Calculated properties

Calculations on CuScSnTe3 (P21/m) with r²SCAN+rVV10 yield an average net Bader charge per Cu atom of 0.17 e, an average net Bader charge per Sc atom of 1.66 e, an average net Bader charge per Sn atom of 0.83 e and an average net Bader charge per Te atom of -0.89 e.
Calculations on Li2Ba2UN4 (C2/m) with r²SCAN yield a Li–N nearest-neighbor distance of 1.97 Å, a U–N nearest-neighbor distance of 2.12 Å and a Li–Ba nearest-neighbor distance of 2.82 Å.
With r²SCAN+U, we obtain for F2FeO4PSr (P21/c) a 3d-projected electron count per Fe site in the occupied bands of 5.6, an occupied Fe 3d band center relative to the valence band maximum of -6.10 eV, a 3p-projected electron count per P site in the occupied bands of 1.0, an occupied P 3p band center relative to the valence band maximum of -4.89 eV, a 2p-projected electron count per O site in the occupied bands of 5.1 and an occupied O 2p band center relative to the valence band maximum of -2.67 eV.
With r²SCAN+rVV10, we obtain for BaCdP2Yb (Cmc21) a volume per atom of 25.6 A^3/atom.
With HSE06, we obtain for FeAu2F8 (P21/c) a theoretical bandgap energy of 0.00 eV.
Calculations on BaCaGe4 (Immm) with r²SCAN yield a ΔHf of -0.47 eV per atom.
With HSE06, we obtain for Cl6NiRuTl (P312) a theoretical bandgap energy of 1.94 eV.
Calculations on Li2HgGa2Cl6 (P-1) with r²SCAN+rVV10 yield an average volume of lithium atoms by Bader partitioning of 4.0 Å3, an average volume of mercury atoms by Bader partitioning of 39.5 Å3, an average volume of gallium atoms by Bader partitioning of 15.9 Å3 and an average volume of chlorine atoms by Bader partitioning of 33.4 Å3.
With r²SCAN, we obtain for Ba4O15PtSm4Zn3 (P63mc) a volume per atom of 14.7 A^3/atom. In experiments on it, the volume is 14.79 Å³/atom (diffraction).
Calculations on BiPt2Zr2 (P4/mbm) with r²SCAN yield an unsigned quadrupole coupling constant (QCC) of Bi of 56.3 MHz and a maximum bismuth nuclear quadrupole resonance (NQR) frequency of 9.38 MHz.
With r²SCAN shifted to the HSE06 gap, we obtain for O4PtS (P42/m) a long-wavelength refractive index of 1.87, a high-frequency relative permittivity of 3.51, a real part of the complex refractive index at 589 nm of 1.91, a Δn (long-wavelength limit) of 0.109, a birefringence at 589 nm of 0.127 and an Abbe value of 32.
With r²SCAN, we obtain for CrO10Pa4 (P-1) a theoretical bandgap energy of 0.00 eV.
Calculations on LaPdCd2 (Cmcm) with r²SCAN yield a volume per atom of 23.2 A^3/atom.
Calculations on BaN2 (I4/mmm) with r²SCAN yield an Im ε_inter at ħω = 0.5 eV of 0.03, an Im ε_inter at ħω = 0.75 eV of 2.6, an Im ε_inter at ħω = 1 eV of 7.6, an Im ε_inter at ħω = 1.25 eV of 30, an Im ε_inter at ħω = 1.5 eV of 29 and an Im ε_inter at ħω = 2 eV of 7.3.
Calculations on C24H24Cl6Cu2N4O8 (P-1) with r²SCAN+rVV10 shifted to the HSE06 gap yield a n (λ = 589 nm, E at 16° to b) of 1.57, a refractive index at 37° from [001] at a wavelength of 589 nm of 1.70 and a n(589 nm) at 51° from the a axis of 1.83.
With r²SCAN+U, we obtain for Cu3EuO8Pb2Sr2 (P4/mmm) a 6s-projected electron count per Pb site in the occupied bands of 1.8, an occupied Pb 6s band center relative to the valence band maximum of -6.65 eV, a 6p-projected electron count per Pb site in the occupied bands of 1.2, an occupied Pb 6p band center relative to the valence band maximum of -3.23 eV, a 5d-projected electron count per Eu site in the occupied bands of 1.2 and an occupied Eu 5d band center relative to the valence band maximum of -3.75 eV.
With r²SCAN, we obtain for RhSi3Sm (I4mm) a shear modulus of 62.9 GPa, an elastic modulus (E) of 162 GPa, a Poisson's ratio of 0.29, a density ρ of 6.51 g/cm³, a K of 129 GPa and a Ranganathan–Ostoja-Starzewski anisotropy index of 0.04.
Calculations on La3MnFe8 (R3m) with r²SCAN yield a zz component of the Mn electric-field-gradient tensor in its principal axis system of -0.43 ×10²¹ V/m², an asymmetry parameter of the electric field gradient at Mn of 0.00, an unsigned quadrupole coupling constant (QCC) of Mn of 3.39 MHz and a maximum manganese nuclear quadrupole resonance (NQR) frequency of 1.02 MHz.
Calculations on C6H8CdN10O2 (Fdd2) with r²SCAN+rVV10 yield an average volume of cadmium atoms by Bader partitioning of 15.3 Å3, an average volume of carbon atoms by Bader partitioning of 7.2 Å3, an average volume of oxygen atoms by Bader partitioning of 17.9 Å3, an average volume of nitrogen atoms by Bader partitioning of 13.2 Å3 and an average volume of hydrogen atoms by Bader partitioning of 5.4 Å3.
Calculations on Y6RhP2Se3 (C2/m) with r²SCAN yield a DOS-weighted average of E − EF over occupied Se 4p states of -4.55 eV.
With r²SCAN, we obtain for Sc2RhCu (Fm-3m) an optical dielectric constant (real part, 633 nm) of -1.2 and an imaginary part of the dielectric function at 633 nm of 8.8.
With r²SCAN, we obtain for MgAg2Zn2Ga2 (C2/m) an intensity reflection coefficient at 450 nm of 74 %, an intensity reflection coefficient at 550 nm of 74 %, an intensity reflection coefficient at 633 nm of 77 % and an intensity reflection coefficient at 650 nm of 78 %.
Calculations on C6H6ClNO2 (P21/m) with r²SCAN+rVV10 yield a convex hull distance ΔE_hull of 196 meV/atom, a cohesive energy Ec of 4.90 eV per atom and a density ρ of 1.58 g/cm³.
Calculations on Ga2Ir4NiZn (P4/mmm) with r²SCAN yield an unsigned quadrupole coupling constant (QCC) of Zn of 0.163 MHz and a maximum zinc nuclear quadrupole resonance (NQR) frequency of 0.049 MHz.